1. rock-salt titanium carbide in Fm-3m: r2SCAN+D4 single-crystal elastic constant C33 541 GPa, single-crystal elastic constant C44 190 GPa, single-crystal elastic constant C66 190 GPa; vs experiment: C44 = 178 GPa (halite, single crystal)
2. Ga3Nd3Ge2O10S3 in P-62c: vdW-DF3-opt2 lattice parameter a 10.060 angstrom, cell parameter along the c axis 7.349 angstrom; vs experiment: a = 10.016, c = 7.337 Å (hexagonal, single crystal)
3. trinickel tetrasulfide in Fd-3m: RPBE average volume per atom 15.6 Å³ per atom; vs experiment: volume = 15.10 Å³/atom (diffraction)
4. CrB-type PtZr: optB88-vdW average volume per atom 19.3 Å³ per atom; vs experiment: PtZr (Pm-3m): volume = 18.13 Å³/atom (diffraction)
5. CdI2-type hafnium ditelluride: r2SCAN+rVV10, corrected for spin-orbit coupling heat of formation -0.98 eV atom⁻¹
6. rutile manganese(II) fluoride in P42/mnm: vdW-DF-cx (remark: in its own antiferromagnetic order) net spin moment 0.00 μB/atom
7. alpha-molybdenum trioxide: r2SCANh heat of formation -2.00 eV atom⁻¹; vs experiment: formation enthalpy = -745.17 kJ/mol (orthorhombic, 298.15 K, combustion calorimetry)
8. Nb3Se5Cl7 in P21/m: HSEsol lattice parameter a 8.163 angstrom, lattice constant b 12.523 angstrom, cell parameter along the c axis 8.263 angstrom, angle β between lattice vectors a and c 110.21 deg
9. CASN in Cc, using the r²SCAN-relaxed structure: PBE0 calculated electronic band gap 5.47 eV; vs experiment: CaAlSiN3 (Cmc21): optical gap = 5.3 eV (powder, absorption edge, approximate, diffuse reflection)
10. zinc arsenide in P42/nmc, using the r²SCAN-relaxed structure: G0W0@r2SCAN, plus r2SCAN's shift by spin-orbit coupling calculated electronic band gap 0.49 eV; vs experiment: Zn3As2 (phase not stated): band gap = 0.9 eV
11. calcium dialuminate in C2/c: HSEsol calculated direct gap Eg^dir 5.86 eV
12. anti-CdCl2-type diyttrium carbide: PBE net spin moment 0.13 μB/atom
13. Zn2CaP2 in P-3m1: r2SCANh average volume per atom 19.1 Å³ per atom; vs experiment: volume = 19.31 Å³/atom (diffraction)
14. Mg7Si4O16H2 in C2: vdW-DF-cx calculated direct gap Eg^dir 4.48 eV
15. olivine cadmium orthogermanate: PBE heat of formation -1.36 eV atom⁻¹
16. NiYGe3 in Cmmm: BLYP heat of formation -0.46 eV atom⁻¹
17. CaTi2O4-type magnesium chromite: optB88-vdW isotropic modulus of rigidity 98.4 GPa, aggregate Young's modulus 252 GPa, ν (polycrystalline) 0.281, single-crystal elastic constant C11 349 GPa, single-crystal elastic constant C12 114 GPa, single-crystal elastic constant C13 72.6 GPa
18. half-Heusler ZrNiSn in F-43m: r2SCAN0 isotropic modulus of rigidity 88.8 GPa, aggregate Young's modulus 220 GPa, ν (polycrystalline) 0.239, single-crystal elastic constant C11 276 GPa, single-crystal elastic constant C12 73.4 GPa, single-crystal elastic constant C13 73.4 GPa; vs experiment: shear modulus = 85 GPa (half-Heusler, isotropic polycrystal, printed as c44, RUS), Young's modulus = 214 GPa (half-Heusler, polycrystal, RUS), Poisson's ratio = 0.249 (half-Heusler, polycrystal, hot-pressed)
19. Au in Fm-3m: BLYP longitudinal elastic wave velocity 2.58 km/s, transverse speed of sound 0.628 km/s, Debye temperature 79.3 K; vs experiment: longitudinal speed of sound = 3240 m/s (293 K, hard drawn), transverse speed of sound = 1.2 km/s (approximate), Debye temperature = 165 K (low-temperature value)
20. beta-SnAg8Se6: optB86b-vdW (remark: it relaxed far from the starting structure) average volume per atom 22.8 Å³ per atom; vs experiment: volume = 22.80 Å³/atom (diffraction)
21. BaNaP3O9 in P212121: r2SCAN0 calculated direct gap Eg^dir 8.73 eV
22. dinickel boride in I4/mcm, using the r²SCAN-relaxed structure: RPA heat of formation -0.22 eV atom⁻¹; vs experiment: formation enthalpy = -63.8 kJ/mol (tetragonal, 298 K)
23. alpha-lithium oxide, using the r²SCAN-relaxed structure: G0W0@PBE calculated direct gap Eg^dir 8.32 eV
24. C15 Cr2Zr: vdW-DF2 average volume per atom 15.9 Å³ per atom; vs experiment: volume = 15.65 Å³/atom (diffraction)